DFT results

Experimentally, KRuO4 (I41/a) has an ordered moment of 0.57 μB (for Ru, 3.5 K, neutron powder diffraction). According to r2SCAN+rVV10, KRuO4 in I41/a has a largest local moment of 0.36 Bohr magnetons and a saturation magnetization of 0.00 T.

At the HSE06 hybrid DFT level, LiCoAsO4 in I-42d shows a largest local moment of 2.61 Bohr magnetons and a saturation magnetization of 0.00 T.

At the r2SCAN meta-GGA level, monoclinic Li<sub>2</sub>B<sub>11</sub>C<sub>3</sub> in Cm (remark: the magnetic order is undecided) shows a largest local moment of 0.16 Bohr magnetons, a saturation magnetization of 0.07 T, a magnitude of the spin polarisation of the Fermi-level density of states of 20 % and an E(lowest non-FM order) − E(FM) of 5 meV per magnetic atom.

According to r2SCAN+U+rVV10, monoclinic cobalt sesquioxide (Co<sub>2</sub>O<sub>3</sub>) in C2/m has a largest local moment of 2.76 Bohr magnetons, a saturation magnetization of 0.00 T and an E(lowest non-FM order) − E(FM) of -136 meV per magnetic atom.